First-principles data

CdAt2 (space group P6_3mc, #186) / GAM / calculated minimum direct band gap: 1.365 eV
Ga2MnS2Se2 (space group P1, #1) / HSE06 / magnetic moment per atom: 0.7 μ_B/atom
Dy2La2Ge2O (space group I4/mmm, #139) / HSE06 / calculated E_gap: 0.0 eV
Mn3B4 (space group Immm), +2% biaxial strain in the (010) plane / PBEsol / magnetic moment per atom: 0.7 μ_B/atom
TaS2 (space group Pa-3, #205) / LDA (remark: doubtful: it includes the strain energy of another functional's geometry) / formation energy: -0.8 eV/atom; vs measured: TaS2 (phase not stated): formation enthalpy -354 kJ/mol (298.15 K)
NiAs-type TiTe (space group P63/mmc), at 3 GPa / r2SCAN+D3(BJ)-ATM / mean atomic volume: 20 Å³ per atom; vs measured: TiTe (P63/mmc) at ambient pressure: volume 20.34 Å³/atom (diffraction)
Mo3NbSSe7 (space group Pm, #6) / rev-vdW-DF2 / mean atomic volume: 20 Å³ per atom
Sn3Ge2Si (space group P3m1, #156) / MS-PBEl (remark: doubtful: it includes the strain energy of another functional's geometry) / formation energy: 0.1 eV/atom
AgHg2RhMg4 (space group R-3m, #166) / PBEsol / formation energy: -0.3 eV/atom
Sc5C (space group R-3m, #166), applied [11-20]–[1-100] shear of +1.5% / MACE-MPA-0 (machine-learned potential) / E(ε) − E(0): 0.700 meV/atom / shearing stress (τ): 0.704 GPa
SnPtS2Se2 (space group Pm), on the lattice of TiPtS2Se2 / HSE06+D3(BJ) / calculated E_gap: 1.1 eV
MnCo3 (space group P-6m2, #187) / PBEsol (remark: doubtful) / formation energy: 0.0 eV/atom
SbGaO3 (space group Pm-3m) / PBEsol / shear modulus (VRH average): 93.78 GPa / isotropic Young's modulus in the Voigt–Reuss–Hill (VRH) scheme: 241.8 GPa / C11: 322.1 GPa / C12: 125.7 GPa / C44: 90.93 GPa
Zr2Nb2CN (space group P3m1) / HSE06 (remark: doubtful: it includes the strain energy of another functional's geometry) / formation energy: -0.9 eV/atom
MgSnS3 (space group R-3) / rev-vdW-DF2 / orientationally averaged effective hole mass (harmonic average): 0.808 m₀
AlInBP3 (space group Imm2, #44) / rSCAN / conduction-band effective mass: 0.37 m₀
ZnMnLa2As2O2 (space group P-4m2, #115) / HSE06 (remark: doubtful: it includes the strain energy of another functional's geometry) / formation energy: -2.1 eV/atom
BiOsCa2O6 (space group R-3, #148), biaxially strained by -1% in the (0001) plane / HSE06 / highest spin moment of any atom: 2.246 μ_B / 50th-percentile optical transition energy: 6.792 eV / E(ε) − E(0): 2.782 meV/atom / mean in-plane normal stress in the tension-positive convention: -2.994 GPa
Zn3BeN2O (space group P4/mmm) / r2SCAN / formation energy: -0.5 eV/atom
MgZnNa4Si2Se8 (space group Amm2), at 3 GPa / HSE06 / largest Mg–ligand distance in the first coordination shell: 2.542 Å / volume change: -6.929 %
NiTa2Br12 (space group P-1) / r2SCANh / calculated E_gap: 2.3 eV
Zn2Cd2S3Te (space group R3m, #160) / r2SCAN / mean atomic volume: 25 Å³ per atom
Mg2SiGeO6 (space group P1, #1), +1.5% uniaxial deformation along [001] / r2SCAN / a-axis lattice constant: 2.893 Å / b-axis lattice constant: 5.926 Å / c: 6.526 Å / D_calc: 3.829 g/cc / mean nearest-neighbor separation: 1.770 Å / shortest Mg–neighbor distance in the first coordination shell: 1.822 Å
SnCd3S3Te (space group Amm2, #38) / HSE06 (remark: doubtful: it includes the strain energy of another functional's geometry) / formation energy: -0.4 eV/atom